Benchmark for RbCu4S3 (P4/mmm)

### Lattice constant c
| source | value | notes |
|---|---|---|
| r²SCAN | 9.465 Å | calculated |
| GGA-PBE | 9.547 Å | calculated |
| GGA-PBEsol | 9.359 Å | calculated |
| lab | 9.43 Å | KCu4S3 type, single crystal, X-ray diffraction |

### Density
| source | value | notes |
|---|---|---|
| r²SCAN | 5.04 g/cm³ | calculated |
| GGA-PBEsol | 5.222 g/cm³ | calculated |
| GGA-PBE | 4.851 g/cm³ | calculated |
| lab | 4.975 g/cm³ | tetragonal, X-ray density |

### Lattice constant a
| source | value | notes |
|---|---|---|
| r²SCAN | 3.894 Å | calculated |
| GGA-PBEsol | 3.847 Å | calculated |
| GGA-PBE | 3.941 Å | calculated |
| lab | 3.928 Å | KCu4S3 type, single crystal, X-ray diffraction |
| lab | 3.92 Å | - |